Simulation summary

[rev-vdW-DF2] GeSi6C7 [R3m, #160]: volume = 11.2 Å³ per atom
[PBE] hcp Co [P63/mmc], -3% biaxial strain in the (0001) plane: lowest optical phonon at the zone centre (negative if imaginary) = 148.0 cm⁻¹
[TPSS] Zr2VRu3Si3 [Amm2]: magnetic moment = 0.16 μB per atom
[rigid-ion Morse (force field)] rocksalt NiO, (001) biaxial strain, ε = -2% (remark: not the ground state): volume = 9.0 Å³ per atom; vs experimental value: unstrained NiO (Fm-3m): volume 9.08 Å³/atom (diffraction)
[PBEsol] In2Ga2AlAs5 [Cm, #8], under uniaxial strain of +1.5% in the [001] direction: volume = 24.9 Å³ per atom
[PBE] Fe3CoNi8 [P2/m, #10], under uniaxial strain of +1.5% in the [001] direction: density of states within about 0.4 eV of the Fermi level = 0.823 states/eV per atom, spin polarisation near the Fermi level = -56.27 %, largest spin moment on one atom = 2.900 μB, energy relative to the unstrained cell = 1.570 meV/atom, uniaxial stress, positive in tension = 3.029 GPa
[r²SCAN+rVV10] B3PAsSb [Imm2] (remark: doubtful: it includes the strain energy of another functional's geometry): formation energy = 0.01 eV per atom
[PW91] SnZnSSe, sheet, +2% in-plane uniaxial strain perpendicular to the shortest lattice vector: calculated smallest direct gap = 0.852 eV
[SevenNet-l3i5 (machine-learned potential)] V4CN3 [P3m1], at 4.5 GPa: volume = 10.8 Å³ per atom
[PBE] MnFe2 [P-3m1], -0.75% biaxial strain in the (0001) plane: strain normal to the (0001) plane = 0.517 %
[PBEsol] M'-LuTaO4 [P2/c], +1% uniaxial strain along [010]: volume = 11.9 Å³ per atom; vs experimental value: unstrained LuTaO4 (P2/c): volume 11.92 Å³/atom (diffraction)
[MACE-MPA-0 (machine-learned potential)] Pb2ZrHfO6 [Amm2, #38]: volume = 14.9 Å³ per atom
[PBEsol] WSi [P-6m2, #187]: density of states within about 0.2 eV of the Fermi level = 0.329 states/eV per atom, mean Fermi velocity = 4.930 10⁵ m/s, shear modulus (Hill average) = 117.8 GPa, Young's modulus (Hill average) = 302.4 GPa, elastic constant C11 = 305.7 GPa, elastic constant C12 = 146.9 GPa
[PBE] Zr3AlN [Cmcm, #63], (001) biaxial strain, ε = -0.5%: density of states within about 0.2 eV of the Fermi level = 0.601 states/eV per atom, energy relative to the unstrained cell = 0.835 meV/atom, mean in-plane stress, positive in tension = -1.381 GPa
[PBE] GaAl2PAs2 [I-4m2, #119] (remark: without LO-TO splitting): highest zone-center phonon = 405 cm⁻¹
[PBEsol] Sr2TiNbO6 [P4/mmm, #123], (110) biaxial strain, ε = -2.4%: strain normal to the (110) plane = 1.861 %
[PBEsol+D3(BJ)] antifluorite Cu2Se: volume = 15.0 Å³ per atom; vs experimental value: Cu2Se (F-43m): volume 16.60 Å³/atom (diffraction)
[HSE06@PBE] rutile GeO2, (110) biaxial strain, ε = +1.5%: calculated band gap = 2.56 eV; vs experimental value: unstrained GeO2 (rutile, P42/mnm): band gap 4.68 eV (10 K, optical absorption)
[r²SCAN] Tl3AsSe3 [R3m, #160]: volume = 30.1 Å³ per atom; vs experimental value: volume 28.50 Å³/atom (diffraction)
[PBEsol] rock-salt ScN [Fm-3m], +4.5% biaxial strain in the (001) plane, other dimensions held: mean distance to the nearest neighbour = 2.236 Å, shortest distance from N to its first shell of neighbours = 2.236 Å, longest distance from N to its first shell of neighbours = 2.337 Å
[r²SCAN] Mo3CrN4 [C2/m, #12], at p = 10 GPa: volume = 9.4 Å³ per atom
[rSCAN] Ba2ScTaO6 [P4/mmm, #123], [100] axis strained by +1.5%, remaining dimensions unchanged: energy relative to the unstrained cell = 2.769 meV/atom, uniaxial stress, positive in tension = 4.590 GPa
[MACE-MPA-0 (machine-learned potential)] Pt2CoNiSi4 [Pm, #6]: bulk modulus = 182 GPa
[PBEsol] K2O6BrCl [R3m], +1.2% uniaxial strain along [1-100]: volume = 16.8 Å³ per atom
[TASK] anatase-type ZrO2 [I41/amd, #141], under uniaxial strain of +1% in the [001] direction: calculated smallest direct gap = 5.441 eV; vs experimental value: unstrained ZrO2 (monoclinic, P21/c): smallest direct gap 5.3 eV (electron energy loss spectroscopy)
[PBEsol] MoRu [P-6m2, #187], [11-20] axis strained by +2%, remaining dimensions unchanged: density of states within about 0.2 eV of the Fermi level = 0.948 states/eV per atom, mean Fermi velocity = 4.823 10⁵ m/s, energy relative to the unstrained cell = 7.505 meV/atom, uniaxial stress, positive in tension = 8.312 GPa
[PBE] In4GaAlN6 [Cm, #8], under uniaxial strain of -1% in the [001] direction (remark: doubtful: it includes the strain energy of another functional's geometry): energy relative to the unstrained cell = 2.247 meV/atom
[SevenNet-l3i5 (machine-learned potential)] HfSn3O8 [Amm2, #38]: formation energy = -1.99 eV per atom
[GFN1-xTB (tight binding)] B2NAs [Cm, #8]: volume = 10.5 Å³ per atom
[r²SCAN+D3(BJ)] HfZrS4 [C2/m, #12], C2/m-ordered, unlike-pair fraction 67%: calculated band gap = 1.22 eV
[LDA] Ga2O3 [P3121, #152]: volume = 13.1 Å³ per atom; vs experimental value: Ga2O3 (C2/m): volume 10.44 Å³/atom (273 K, diffraction)
[PBEsol] ZrNbN2 [P4/mmm, #123], +1% biaxial strain in (001), no Poisson relaxation: calculated band gap = 0.00 eV